Simulation summary

Formula, Space group, System, Theory, Cell volume per atom [Å3/atom], experiment
TlCu2InCl6, R-3, -, PET-OMat-S (machine-learned potential), 28.7, -
GeHfO₃, P2₁/m, -, PBEsol, 13.3, -
BaW₂Se₆ (barium tungsten selenide), C2/m, -, HISS+SOC, 28.4, -
cubic perovskite MgTiO₃, -, -, r2SCAN+D3(BJ), 10.9, MgTiO3 (R-3): volume = 10.26 Å³/atom (diffraction)
LuCoIrGe₂ (lutetium cobalt iridium germanide), I-4m2, -, r2SCAN, 16.2, -
wurtzite ZnSe, P63mc, +1% uniaxial strain along [11-20], rMS-RPBEl, 23.5, unstrained ZnSe (P63mc): volume = 22.39 Å³/atom (diffraction)
CsGaPH, P3m1, -, PET-MAD-S 1.6 (machine-learned potential), 22.8, -
Mg₂Zn₂SnWO₈, C2/m, -, HSE06, 11.4, -